| Compound | Space group | System | Functional | Remark | Bulk modulus [GPa] | observed |
|---|---|---|---|---|---|---|
| Fe1 Nb1 V1 | P4/mmm | 1/1 SL | LDA | - | 229 | - |
| hcp elemental silver | P6<sub>3</sub>/mmc | - | PBEsol | - | 118 | Ag (phase not stated): bulk modulus = 107.7 GPa (100 K) |
| In1 S3 Sc3 Se3 | R3 | 1/1 SL | PET-OMat-S (machine-learned potential) | - | 69 | - |
| MgZnS2 | P3m1 | 2 + 2 superlattice | BLYP+U | - | 55 | - |
| Cd3Zn3SeSTe4 | Pm | 1 + 1 superlattice | Stillinger-Weber (force field) | - | 57 | - |
| Lu1 Ni4 Sb2 Y1 | P-6m2 | 1/1 SL | PET-OMat-S (machine-learned potential) | - | 114 | - |
| wurtzite GaAs | P63mc | - | MACE-MPA-0+D3(BJ) (machine-learned potential) | - | 76 | GaAs (F-43m): bulk modulus = 74.8 GPa |
| Ca2 Ge1 N2 Rh2 Si1 | P4mm | 1/1 SL | PET-OMat-S (machine-learned potential) | - | 111 | - |
| As1 Ca2 P1 Sn2 | P4mm | - | PET-OMAD-S (machine-learned potential) | - | 46 | - |
| Cu2 Mo1 Ta1 Ti2 | P4mm | 1/1 SL | SevenNet-l3i5 (machine-learned potential) | - | 166 | - |
| Bi1 O3 Y1 | P-3m1 | 2/2 SL | HSE06 | - | 142 | - |
| Bi2 Cl1 I1 Se2 | P3m1 | 1/1 SL | LDA | - | 33 | - |
| Ge1 Hf1 Se8 Si1 Zr1 | P2 | 2/2 SL | PET-OMAD-S (machine-learned potential) | - | 83 | - |
| C6 Cr2 Hf1 Ta2 Zr1 | Pmn2<sub>1</sub> | 2/2 SL | SevenNet-0 (machine-learned potential) | not the ground state | 255 | - |
| Ge2 Ir3 | P-3m1 | - | PET-OMat-S (machine-learned potential) | - | 205 | - |
| tin(IV) sulfide | I-42d | - | MACE-MPA-0 (machine-learned potential) | - | 11 | SnS2 (berndtite, P-3m1): bulk modulus = 29 GPa (single crystal, linear P-V fit to 5 GPa, static compression) |